Ca3BiO3I3 (P21/m) / r2SCAN+rVV10 / formation energy: -2.23 eV per atom
Ti-Co-Ni compound Ti₄CoNi (P4/mmm) / r²SCAN / G-modulus: 71.6 GPa / Young's modulus: 185 GPa
VMnOsGe (vanadium manganese osmium germanide) (F4̄3m) / r²SCAN / formation energy: -0.22 eV per atom
CaTc₂C₂ (calcium technetium carbide) (Fddd) / r²SCAN / formation energy: -0.09 eV per atom
CrSi2O6 (C2) / r2SCAN+U (remark: the magnetic order is undecided) / magnetic moment per atom: 0.22 μ_B/atom
NaPrMn₂O₆ (sodium praseodymium manganese oxide) (I4/mmm) / r²SCAN (remark: 4f moments left out) / largest local moment: 2.38 μ_B / magnetic polarization J: 0.00 T / energy gain of the FM state over the most stable alternative spin configuration: -66.9 meV per magnetic atom
CmB6 (Pm-3m) / GGA-PBE / average volume per atom: 9.9 Å3/atom
KNiTe (potassium nickel telluride) (P4/nmm) / r2SCAN+rVV10 (remark: the magnetic order is undecided) / largest local moment: 0.90 μ_B / magnetic polarization J: 0.15 T / energy gain of the FM state over the most stable alternative spin configuration: 2 meV per magnetic atom
Na₄NpO₅ (sodium neptunium oxide) (I4/m) / r²SCAN / bulk modulus K: 56 GPa
KBe(CO3)F (P3c1) / HSE / theoretical band-gap energy: 7.10 eV
CuFe₂Cr₃S₈ (copper iron chromium sulfide) (R3m) / r²SCAN / largest local moment: 3.58 μ_B / magnetic polarization J: 0.00 T / energy gain of the FM state over the most stable alternative spin configuration: -142 meV per magnetic atom
Sr2GeS4 (P21) / HSE / theoretical band-gap energy: 3.60 eV
cobalt thiocyanate (P1̄) / r2SCAN+rVV10 / largest local moment: 0.93 μ_B / magnetic polarization J: 0.00 T / energy gain of the FM state over the most stable alternative spin configuration: -11 meV per magnetic atom [experiment: Co(SCN)2 (C2/m): ordered moment = 3.018 μB (for Co, 1.5 K, powder neutron diffraction)]
Lu2AlBi3 (P63/mcm) / r²SCAN / average volume per atom: 32.1 Å3/atom
Li₂SrSb₂ (lithium strontium antimonide) (I4/mmm) / GGA-PBE / formation energy: -0.75 eV per atom
ferroelectric lithium tantalate (R3c) / HSE / formation energy: -2.80 eV per atom [experiment: formation enthalpy = -1419.2 kJ/mol (hexagonal, 298 K)]